Calculated properties

When a neutral Al antisite on the Pt site (Al_Pt) (next to 1 Al, 2 Ge, 4 Pt and 4 Sc) in orthorhombic Sc2Pt4AlGe in Amm2 (24-atom simulation cell) is calculated with r2SCAN meta-GGA, the electronic density of states near the Fermi level (within about 0.4 eV) is 0.326 states/eV per atom.
When monoclinic Na2AlGaP2H2 in Cm is calculated with PET-MAD-S 1.6+D3(BJ) (machine-learned potential), the bulk modulus B is 43 GPa.
When a neutral Sr vacancy in Sr2Rh4NiSb3 in P-4m2 (30-atom cell) is calculated with HSEsol, the electronic density of states near the Fermi level (within about 0.4 eV) is 0.491 states/eV per atom, the spin polarization P close to the Fermi level is -5.26 % and the largest local magnetic moment (spin contribution) is 1.116 μ_B.
We ran r2SCAN meta-GGA on Te substituting for Br in a sheet of ScBr3 (1 in 24) and found that its substitutional energy is 2.6 eV.
We ran DD-RSH-CAM on a neutral vacancy on the Hf sublattice (V_Hf) (site 2 of 2) in trigonal Hf2ZrSiC4 in P3m1 (32-atom simulation cell) and found that its calculated max. energy gap near E_F is 0.661 eV.
When monoclinic Ta5WC6 in C2/m is calculated with r2SCAN+SOC (remark: doubtful: it includes the strain energy of another functional's geometry), the formation energy per atom is -0.6 eV atom⁻¹.
When a neutral vanadium antisite on the Sn site in tetragonal V3Sn in P4/mmm (32-atom simulation cell) is calculated with HISS, the electronic density of states near the Fermi level (within about 0.4 eV) is 0.542 states/eV per atom.
When a neutral Au vacancy (site 1 of 3) in MnAu5Zn2 in Pbam (32-atom cell) is calculated with DFT (PBEsol), the electronic density of states near the Fermi level (within about 0.4 eV) is 0.395 states/eV per atom, the spin polarization P close to the Fermi level is -18.64 %, the net spin magnetisation per cell is 15.67 μ_B and the largest local magnetic moment (spin contribution) is 3.878 μ_B.
We ran r2SCAN-L on Pt3SO3 in R-3c (remark: doubtful: it includes the strain energy of another functional's geometry) and found that its alloy formation enthalpy from the Pm-3n parent compounds Pt3O4 and Pt3S4 is 52.49 meV per atom.
We ran PBEsol+DMFT on kagome FeGe and found that its largest lasting magnetic moment of any d shell in the paramagnetic regime is 1.019 μ_B and its largest instantaneous d-electron local moment is 1.919 μ_B.
We ran PET-OMat-S (machine-learned potential) on orthorhombic CaIrZn2 in Cmcm and found that its cell volume per atom is 19 A^3/atom.
When a neutral vacancy on the Au sublattice (V_Au) (next to 8 Au and 4 Cu) in tetragonal Au4Cu in I4/mmm (25-atom simulation cell) is calculated with HSE06 hybrid DFT, the electronic density of states near the Fermi level (within about 0.4 eV) is 0.222 states/eV per atom.
We ran HISS on the (100) surface of Mg2ZrRh in I4/mmm (4.3 Å film) (remark: doubtful: it includes the strain energy of another functional's geometry) and found that its specific surface energy is 1.3 J/m2.
We ran HSE06 hybrid DFT on a neutral As-on-Ga antisite (site 2 of 3) in Ga3AlN2As2 in Cm (32-atom cell) and found that its electronic density of states near the Fermi level (within about 0.4 eV) is 0.052 states/eV per atom.
When the tetragonal Ru2NiCuAl4(100) surface in I4mm (4.0 Å thick film) is calculated with r2SCAN meta-GGA, the specific surface energy is 2.1 J/m2.
When cubic Sc4Hf3ZrIr4Co4 in P-43m is calculated with PET-OMat-S (machine-learned potential), the cell volume per atom is 17 A^3/atom.
When a neutral As antisite on the Al site (As_Al) (site 1 of 2) in monoclinic Ga6Al2P3As5 in Pm (32-atom supercell, elemental reference states) is calculated with HSE06 hybrid DFT (remark: doubtful: it includes the strain energy of another functional's geometry), the formation energy is 3.0 eV.
We ran r2SCAN meta-GGA on hexagonal RhCo7 in P-6m2 and found that its electronic density of states near the Fermi level (within about 0.4 eV) is 0.846 states/eV per atom, its spin polarization P close to the Fermi level is -64.20 % and its largest local magnetic moment (spin contribution) is 1.935 μ_B.
We ran HISS+SOC on the tetragonal Hf2RuPdBi2(010) surface in I-42d (4.5 Å thick film) and found that its calculated electronic band gap is 0.6 eV.
We ran DFT-LDA on the neutral S self-interstitial (S_i) in trigonal In2Ga2SSe3 in P3m1 (48-atom simulation cell) and found that its calculated max. energy gap near E_F is 0.536 eV and its calculated HOMO-LUMO gap is 0.536 eV.
When Se substituting for S (Se_S) in rock-salt PbS (with 12.5% selenium) is calculated with HSE06 hybrid DFT, the calculated max. energy gap near E_F is 0.818 eV and the calculated HOMO-LUMO gap is 0.818 eV. Experimentally, undoped PbS (Fm-3m) has a band gap of 0.41 eV (powder, diffuse reflectance).
When orthorhombic ZrSnSe4 in Cmc21 is calculated with GW (G0W0@r2SCAN), the calculated E_g^dir is 1.163 eV.
We ran r2SCAN meta-GGA on the orthorhombic Sc3CuO(110) surface in Cmcm (9.4 Å thick film) and found that its average nearest-neighbour interatomic distance is 2.267 Å, its vertical distance between the film's topmost and bottommost nuclei is 8.250 Å and its smallest interatomic separation is 2.089 Å.
We ran DFT (PBEsol) on Al substituting for Ga in chalcopyrite AgGaSe2 in I-42d (1 in 10) and found that its substitutional energy is -0.6 eV.
We ran DFT (PBEsol) on a (001) film of VMo (around 12 Å thick, {100} surface in the parent cubic setting, substitutional W on the outermost Mo sites) and found that its average nearest-neighbour interatomic distance is 2.581 Å, its thickness d from the bottommost to the topmost atom is 10.28 Å and its distance from a substituent to the closest unsubstituted atom of the slab is 2.535 Å.
When cubic ScIrCoSn in F-43m is calculated with r2SCAN+rVV10 (remark: doubtful: it includes the strain energy of another functional's geometry), the formation energy per atom is -0.6 eV atom⁻¹.
When the orthorhombic ScAgSe2(001) surface in P212121 (13.1 Å thick film) is calculated with optPBE-vdW, the specific surface energy is 0.5 J/m2.
We ran DFT (PBEsol) on Ir substituting for Ge (Ir_Ge) in rutile GeO2 (1 of 16 replaced) and found that its calculated HOMO-LUMO gap is 0.162 eV.
We ran DFT-LDA on Hg substituting for Zn (Hg_Zn) (site 3 of 6) in monoclinic Zn6SeTe5 in Cm (1 of 18 replaced) and found that its calculated max. energy gap near E_F is 0.644 eV and its calculated HOMO-LUMO gap is 0.644 eV.
When Al substituting for Hg (Al_Hg) (site 2 of 2) in monoclinic MgCdHgS3 in Cm (1 of 4 replaced) is calculated with DFT (PBEsol) (remark: doubtful: it relaxed to a cell whose proportions differ from the given one's by over 8%), the calculated max. energy gap near E_F is 1.090 eV and the calculated HOMO-LUMO gap is 0.000 eV.
We ran DFT (PBEsol) on the rhombohedral Cd4ZnS5(11-20) surface in R3m (8.1 Å thick film) and found that its electron affinity is 4.3 eV.
When N substituting for Ge (N_Ge) in rhombohedral GeSi7 in R-3m (in-plane biaxial strain of +0.8%, (0001) orientation (pseudocubic {111}), 1-in-4 substitution) is calculated with revTPSS, the electronic density of states near the Fermi level (within about 0.4 eV) is 0.434 states/eV per atom.